Computed values

Crystal & Space group & System & Theory & Volume per atom [A^3/atom] & experimental value \\
\hline
ordered Hf$_{0.8}$Zr$_{0.2}$Se$_{2}$ & P$\bar{3}$m1, #164 & (0001) biaxial strain, ε = -1.6% & rev-vdW-DF2 & 25 & - \\
SnCdO2 & Imma & - & rev-vdW-DF2 & 17 & - \\
MgCdSSe & R3m, #160 & - & PET-OMat-S (machine-learned potential) & 26 & - \\
Nb$_{6}$SiC$_{2}$N$_{3}$ & Amm2, #38 & -0.8% axial strain in the [001] direction & r2SCAN meta-GGA & 12 & - \\
InLiO & P4/mmm & - & DFT-LDA & 13 & - \\
SnZnO$_{2}$ & P4mm, #99 & - & PBE+D3(BJ) & 17 & - \\
Ga$_{4}$NP$_{2}$As & R3m, #160 & - & PET-OMat-S (machine-learned potential) & 19 & - \\
TlPI4 & Cmmm & - & revPBE+D3(BJ) & 39 & - \\
gallite (CuGaS$_{2}$) & - & - & GGA-PBE & 19 & volume 18.72 Å³/atom (diffraction) \\
HfNbTi$_{2}$O$_{8}$ & Pmmm, #47 & (001) biaxial strain, ε = -1% & r2SCAN meta-GGA & 11 & - \\
YTiGe & P4/nmm, #129 & - & MACE-MPA-0 (machine-learned potential) & 21 & volume 20.85 Å³/atom (diffraction) \\
AgAl & Pm, #6 & (001) biaxial strain, ε = -1.5% & EAM (force field) & 17 & unstrained AgAl (R-3m): volume 17.18 Å³/atom (diffraction) \\
ordered CdTe$_{0.75}$Se$_{0.25}$ & P$\bar{4}$3m, #215 & (111) biaxial strain, ε = -1.5% & PBE+D3(BJ) & 33 & - \\
Zr$_{2}$HfTiO$_{8}$ & Immm, #71 & (001) biaxial strain, ε = -0.8% & GGA-PBEsol & 12 & - \\
In$_{6}$Se$_{7}$ & P2$_{1}$/m, #11 & -2% axial strain in the [100] direction & SevenNet-0 (machine-learned potential) & 27 & unstrained In6Se7 (P21): volume 25.55 Å³/atom (diffraction) \\
Ni & Fm-3m & - & GGA-PBE & 11 & volume 10.94 Å³/atom (diffraction) \\
LiBiV$_{4}$O$_{12}$ & P$\bar{1}$, #2 & - & r2SCAN meta-GGA & 12 & - \\
Sn$_{5}$Si$_{9}$ & R3m, #160 & - & MACE-MPA-0 (machine-learned potential) & 25 & - \\
Mo$_{4}$S$_{4}$SeTe$_{3}$ & Cm, #8 & (100) biaxial strain, ε = -0.8% & PBE+D3(BJ) & 20 & - \\
ordered GaP$_{0.5}$Sb$_{0.5}$ & R3m, #160 & - & GGA-PBEsol & 24 & - \\
ordered Si$_{0.375}$Ge$_{0.625}$ & P$\bar{4}$3m, #215 & - & PET-OMat-S (machine-learned potential) & 22 & - \\
Cd4SSeTe2 & P3m1 & -2% uniaxial strain along [0001] & GGA-PBEsol & 30 & - \\
Mg$_{4}$S$_{2}$SeTe & Cmmm, #65 & - & GGA-PBEsol & 20 & - \\
rock-salt PbSe & Fm-3m & - & AM05 & 29 & volume 28.45 Å³/atom (120 K, diffraction) \\